Within rMS-RPBEl, Cu3AsS4 [#215] (+2.4% biaxial strain parallel to (001)) is found to have a V/N of 19 Å3/atom. Measurements on unstrained Cu3AsS4 (Pmn21) find a volume of 18.46 Å³/atom (diffraction).
Ag2GeS2Te [#36] ([010]–[001] shear strain: +4.5%) was studied in LDA (remark: without LO-TO splitting), where its ω_max(Γ) equals 388 cm⁻¹.
SiAs [#107] was studied in HSE06, where its near-Fermi-level density of states (DOS, window half-width ≈ 0.2 eV) equals 0.174 states/eV per atom and its average Fermi velocity equals 17.43 10⁵ m/s.
Within BLYP, GaAlB2N4 [R3m] (+2% biaxial strain in the (0001) plane) is found to have a strain-induced change in total energy of 10.25 meV/atom and an avg. in-plane stress (+ = tension) of 9.153 GPa.
Within HSEsol, PtNi2Si4 [#166] is found to have a bulk modulus of 195 GPa.
Within r2SCAN, V2S5 [#15] is found to have a mean V-site bond distance (CN = 6) of 2.433 Å.
RbHgInF6 [P312] was studied in HISS+SOC, where its C33 equals 22.25 GPa, its C44 equals 10.37 GPa, its Poisson's ratio (Voigt–Reuss–Hill average) equals 0.334, its polycrystalline longitudinal elastic wave velocity vl equals 2.904 km/s, its polycrystalline shear wave velocity equals 1.451 km/s and its θD^el equals 179.0 K.
Within r2SCAN, Sc3As2S [#164] (+3.6% biaxial strain parallel to (0001), zero out-of-plane strain) is found to have a near-Fermi-level density of states (DOS, window half-width ≈ 0.2 eV) of 0.333 states/eV per atom, a strain-induced change in total energy of 32.78 meV/atom and an avg. in-plane stress (+ = tension) of 6.880 GPa.